First-principles data

* CdN2Si [I-42d, No. 122], ε_biax = +2.4% in the (001) plane: r2SCAN+D4 volume 11.8 Å^3/atom
* PbCl2-type CaF2: MS1 volume 12.8 Å^3/atom [expt.: CaF2 (Fm-3m): volume 13.59 Å³/atom (diffraction)]
* Hg2Mg2Se3Te [P-4m2], -1.6% biaxial strain in the (100) plane: PET-MAD-S 1.6 (machine-learned potential) volume 28.9 Å^3/atom
* δ-AuSn [P63/mmc], +1.2% biaxial strain in the (0001) plane: PBEsol volume 22.9 Å^3/atom [expt.: unstrained AuSn (P63/mmc): volume 22.35 Å³/atom (diffraction)]
* Pb5HgSe3Te3 [P3m1]: PBEsol0 volume 29.6 Å^3/atom
* Al2PSb [P3m1, No. 156], ε_biax = +3% in the (0001) plane: PBEsol volume 25.6 Å^3/atom
* Se8TiZr3 [Cm, No. 8]: MACE-MPA-0 (machine-learned potential) volume 23.4 Å^3/atom
* NbNiTa [Cmmm, No. 65]: r2SCAN volume 15.4 Å^3/atom